Simulation summary

We ran r²SCAN+D3(BJ) on MgPtO₃ (space group P6₃22) and found that its static εr is 11.2.
When ordered Mg₀.₅Hg₀.₅S (space group Pmc2₁) is calculated with DFT-PBEsol (remark: doubtful), the static εr is 11.3.
We ran DFT-r2SCAN on RbTiPO₅ (space group Pna2₁) (under 10 GPa pressure) and found that its static εr is 16.9. As measured, RbTiPO5 (orthorhombic, Pna21) at ambient pressure has a static permittivity of 13 (single crystal, effective value).
We ran DFT-PBEsol on calcium nitride chloride (space group R3̄m) (applied [11̄00]–[112̄0] shear of +4.5%) and found that its static εr is 13.7.
We ran DFT (LDA) on CaAl₂Te₄ (space group P4̄2m) and found that its static εr is 8.9.
We ran DFT-PBEsol on NaIBr₂ (space group R3̄m) (remark: doubtful) and found that its static εr is 7.8.
We ran DFT-PBEsol on Au₃NbSeTe₃ (space group R3m) (remark: doubtful) and found that its static εr is 11.6.
We ran DFT-PBEsol on chalcopyrite magnesium silicon nitride ((001) plane strained biaxially by -1.2%) and found that its static εr is 8.7. As measured, unstrained MgSiN2 (Pna21) has a static permittivity of 9.5 (powder).
We ran DFT-PBEsol on In₆MoO₁₂ (space group R3̄) and found that its static εr is 84.3.
When LiTiRhGe (space group F4̄3m) is calculated with DFT (LDA), the static εr is 30.9.
When Mg2TiS4 (space group P-3m1) is calculated with DFT-PBEsol, the static εr is 12.2.
We ran DFT-PBEsol on ordered Ge₀.₅Si₀.₅O₂ (space group I4₁md) ((001) plane strained biaxially by +1.5%) and found that its static εr is 15.2.
When CuBSSe (space group Cc) is calculated with DFT-PBEsol (remark: doubtful), the static εr is 10.3.
When Rb₂SrZn₂S₄ (space group C2/m) is calculated with DFT-PBEsol, the static εr is 9.8.
When CaMg₂S₃ (space group C2/c) is calculated with DFT-PBEsol, the static εr is 16.2.
We ran DFT-PBEsol on TiSiC₂ (space group P6₃mc) (applied [0001]–[112̄0] shear of +3.6%) (remark: doubtful) and found that its static εr is 24.4.
We ran DFT-PBEsol on scheelite-type potassium tetraoxotechnetate(VII) (+1.6% (001) biaxial strain, out-of-plane dimension fixed) and found that its static εr is 6.1.
When Rb₂TeCl₄Br₂ (space group I4/mmm) is calculated with DFT-PBEsol, the static εr is 11.3.
We ran DFT-r2SCAN on UCd₂O₅ (space group C2/c) ((001) plane strained biaxially by +3%) and found that its static εr is 14.7.
When RaP2O6 (space group P-31m) is calculated with DFT-PBEsol, the static εr is 10.1.
We ran DFT-PBEsol on KPtO₆I (space group P312) and found that its static εr is 7.2.
When ferruccite (NaBF4) (space group Cmcm) (+2.4% uniaxial strain along [001], other dimensions held) is calculated with DFT-PBEsol, the static εr is 4.6.
We ran DFT-PBEsol on Tl3AsS3 (space group R3m) (-1.6% biaxial strain in the (0001) plane) (remark: doubtful) and found that its static εr is 25.7.
When InBN₂ (space group R3m) (at the lattice parameters of GaBN₂) is calculated with DFT-PBEsol, the static εr is 15.6.
When C₆H₂₈N₆S₆Ge₂ (space group P1̄) is calculated with DFT-r2SCAN, the static εr is 5.6.
We ran DFT-PBEsol on Rb3ClBr2 (space group P-3m1) and found that its static εr is 5.4.
We ran DFT-PBEsol on CaZnPH (space group R3̄m) and found that its static εr is 14.7.
When CdHgZn₂S₄ (space group Pm) is calculated with DFT-PBEsol (remark: doubtful), the static εr is 11.9.
We ran r²SCAN+D4 on lanthanum copper oxytelluride (space group P4/nmm) and found that its static εr is 18.7.
When BaCdAsF (space group P4/nmm) (-1.5% uniaxial strain along [001]) is calculated with DFT-PBEsol (remark: doubtful), the static εr is 19.2.
We ran DFT-PBEsol on SrO₆Br₂ (space group C2/c) and found that its static εr is 8.6.
We ran r²SCAN+D3(BJ)-ATM on calcium pyroantimonate (space group P2₁) (remark: doubtful) and found that its static εr is 15.9.